Calculated properties

H₂O (#102); r2SCAN+D3(BJ); computed minimum direct band gap: 6.465 eV; vs expt.: H2O (ice, P63/mmc): optical gap 7.4 eV (ultraviolet absorption edge)
ZnO (P42/mnm); HSE06@PBE; computed minimum direct band gap: 2.499 eV; vs expt.: ZnO (P63mc): band gap 3.37 eV (powder, 10 K, photoluminescence)
InB3As4 (P-43m); HSE06; computed minimum direct band gap: 0.478 eV
ordered Hf₀.₅Zr₀.₅Cl₄ (#3), +3% biaxial strain in the (001) plane; PBE+D3(BJ); computed minimum direct band gap: 3.650 eV
AlCsBrF₂ (#44), on the lattice of CsTlBrF2; GGA-PBE; computed minimum direct band gap: 2.759 eV
TiGeO₄ (#14), -1.5% uniaxial strain along [100]; HSEsol; computed minimum direct band gap: 3.151 eV
antifluorite Li2Te (Fm-3m), at 1 GPa; RPBE; computed minimum direct band gap: 3.264 eV
CaZn2P2 (P-3m1), -0.75% biaxial strain in the (11-20) plane; GLLB-SC; computed minimum direct band gap: 1.587 eV
Hf3S4Se2 (P-3m1), +1.5% shear strain between [0001] and [1-100]; HSEsol; computed minimum direct band gap: 1.678 eV
skutterudite IrSb₃, -2.4% uniaxial strain along [111]; HSE06; computed minimum direct band gap: 0.698 eV
rocksalt CsF (#225); PBE0; computed minimum direct band gap: 8.245 eV
B1 BaO; GW (G0W0 from PBEsol); computed minimum direct band gap: 3.369 eV; vs expt.: smallest direct gap 3.98 eV (NaCl type, single crystal, 2 K, direct gap at X point)
Ge2Si3C5 (Cm); PBE0@PBE; computed minimum direct band gap: 3.676 eV
ordered ZnSn₀.₅Ge₀.₅O₃ (#146), +0.8% biaxial strain in the (10-10) plane; HSE06@PBE; computed minimum direct band gap: 3.125 eV
ordered Sc₀.₅In₀.₅N (#123); HSE06; computed minimum direct band gap: 2.255 eV
TiSiC₂ (#156), -1% biaxial strain in the (0001) plane; HSE06; computed minimum direct band gap: 2.196 eV
ordered Sc₀.₅In₀.₂₅Ga₀.₂₅N (#10); GGA-PBE; computed minimum direct band gap: 1.874 eV
BaAlBO3F2 (P-62c), +1.5% uniaxial strain along [0001]; HSE06@PBE; computed minimum direct band gap: 8.309 eV; vs expt.: unstrained BaAlBO3F2 (P-62c): optical gap 7.52 eV (UV absorption edge)
PbHgSSe (R3m), at 2 GPa; rev-vdW-DF2; computed minimum direct band gap: 0.751 eV
Cd₄KP₃ (#166); PBE0; computed minimum direct band gap: 1.251 eV
ScLuO₃ (#160), +1.5% uniaxial strain along [0001]; SCAN; computed minimum direct band gap: 3.998 eV
K3Au3Sb2 (R-3m); HSE06@PBE; computed minimum direct band gap: 1.583 eV
HfZrO4 (I-4m2); HSE06@PBE; computed minimum direct band gap: 6.324 eV
ZrGeO₄ (#65); GGA-PBEsol; computed minimum direct band gap: 1.344 eV
ordered In₀.₂₅Al₀.₇₅As (#38); PBE0@PBE; computed minimum direct band gap: 2.648 eV
GaBNP (#187), at 1 GPa; PBEsol+D3(BJ); computed minimum direct band gap: 0.748 eV
NbGaS₂Se₂, two-dimensional structure; GGA-PBE; computed minimum direct band gap: 0.163 eV
YInN2 (R-3m), at 1.5 GPa; HSE06@PBE; computed minimum direct band gap: 3.136 eV
InAlP2 (P-4m2); GW (G0W0 from PBE); computed minimum direct band gap: 2.474 eV; vs expt.: Al0.5In0.5P (alloy, F-43m): smallest direct gap 2.69 eV (film, 5 K)
ordered In₀.₅Al₀.₅N (#156), +2% biaxial strain in the (10-10) plane; HSE06@PBE; computed minimum direct band gap: 1.763 eV; vs expt.: In0.5Al0.5N (alloy, wurtzite, P63mc): optical gap 2.56 eV (film, sputtered on sapphire, degenerate n-type 10^20-10^21 cm-3, Burstein-Moss shifted)
SnCdCu₂O₄ (#12); HSEsol; computed minimum direct band gap: 1.757 eV
rutile GeO₂ (#136), +1.2% biaxial strain in the (001) plane; HSE06@PBE; computed minimum direct band gap: 3.300 eV; vs expt.: unstrained GeO2 (rutile, P42/mnm): band gap 4.68 eV (10 K, optical absorption)